At the DFT (PBEsol) level, Tl3AgNa2S6 (C2/m) shows a V/N of 21.2 Å3/atom.
According to MACE-MPA-0 (machine-learned potential), ordered K0.5Na1.5O (Imma) has a V/N of 19.2 Å3/atom.
At the PBEsol+D4 level, Ba3SiS5 (P-43m) shows a V/N of 29.8 Å3/atom. Experiment gives Ba3SiS5 (Pnma) a volume of 27.44 Å³/atom (diffraction).
At the SevenNet-0 (machine-learned potential) level, Cd4ZnSe3STe (C2) shows a V/N of 28.9 Å3/atom.
According to DFT (PBEsol), SrLaAgSe3 (P21/m) has a V/N of 25.8 Å3/atom.
According to PET-MAD-S 1.6 (machine-learned potential), InCuY4 (P2_1/m) has a V/N of 27.0 Å3/atom.
At the DFT (PBEsol) level, Al6PAs5 (R3) shows a V/N of 22.5 Å3/atom.
According to r2SCAN meta-GGA, GaInS3 (Cc) has a V/N of 24.5 Å3/atom.
According to DFT (PBEsol), Zn2MgS3 (Cmc2_1) has a V/N of 20.3 Å3/atom.
According to DFT (PBEsol), Ba2S5O (C2) (remark: doubtful: it relaxed to a cell whose proportions differ from the given one's by over 8%) has a V/N of 26.4 Å3/atom.
According to PET-OMat-S (machine-learned potential), Ir5RhPt2Al8 (Fmmm) has a V/N of 14.0 Å3/atom.
According to SCAN+rVV10, HfP2O6F2 (P-3m1) has a V/N of 13.1 Å3/atom.
According to r2SCAN meta-GGA, AsNO (Cc) has a V/N of 15.0 Å3/atom.
According to DFT (PBEsol), BiZr6Sb2O6 (Fmmm) (remark: doubtful: it relaxed to a cell whose proportions differ from the given one's by over 8%) has a V/N of 15.5 Å3/atom.
According to r2SCAN meta-GGA, Pt3Ti4Ta (Cmmm) has a V/N of 16.0 Å3/atom.
According to PET-MAD-S 1.6 (machine-learned potential), Cd2SnPbP4 (I-4) has a V/N of 26.2 Å3/atom.
According to SevenNet-l3i5 (machine-learned potential), PtCo3Ir4Sr8 (R3m) has a V/N of 32.8 Å3/atom.
At the HSE06 hybrid DFT level, ordered Ga0.2Al0.8As0.8Sb0.2 (I-4m2) shows a V/N of 24.1 Å3/atom.
At the DFT (PBEsol) level, Al4Ni2ScCa (Amm2) shows a V/N of 16.6 Å3/atom.
According to MACE-MPA-0 (machine-learned potential), Sn3PbSr2Se9 (C2) has a V/N of 32.4 Å3/atom.
At the r2SCAN meta-GGA level, ordered Ba0.75Sr0.25Po (Pm-3m) shows a V/N of 45.2 Å3/atom.
At the PET-OMat-S (machine-learned potential) level, ordered Sr0.5Ca0.5Mg2Ag (Pmm2) shows a V/N of 26.4 Å3/atom.
According to HSE06 hybrid DFT, InZnPd2Pt4Mg8 (P2/m) has a V/N of 16.5 Å3/atom.
According to DFT (PBEsol), AgNbO3 (P21/c) has a V/N of 12.0 Å3/atom. As measured, AgNbO3 (Pbcm) has a volume of 12.15 Å³/atom (292 K, diffraction).
At the SCAN level, Li2CdSiTe2Se2 (C2) shows a V/N of 26.8 Å3/atom.
At the PET-OMat-S (machine-learned potential) level, ordered K2CuAs0.5Sb0.5 (Amm2) shows a V/N of 31.0 Å3/atom.
At the SevenNet-l3i5+D3(BJ) (machine-learned potential) level, NiMg4O5 (C2/m) shows a V/N of 9.2 Å3/atom.
According to r²SCAN+rVV10, Se2Te (C2) has a V/N of 28.9 Å3/atom.
According to r2SCAN meta-GGA, ordered In0.5Ga0.5As (R-3m) has a V/N of 20.9 Å3/atom.
At the MACE-MPA-0 (machine-learned potential) level, ReAgKBr6 (P312) shows a V/N of 35.6 Å3/atom.
According to r2SCAN meta-GGA, Sc5YS6 (C2/m) has a V/N of 18.3 Å3/atom.
According to rev-vdW-DF2, AgSeO3 (P-1) has a V/N of 16.2 Å3/atom.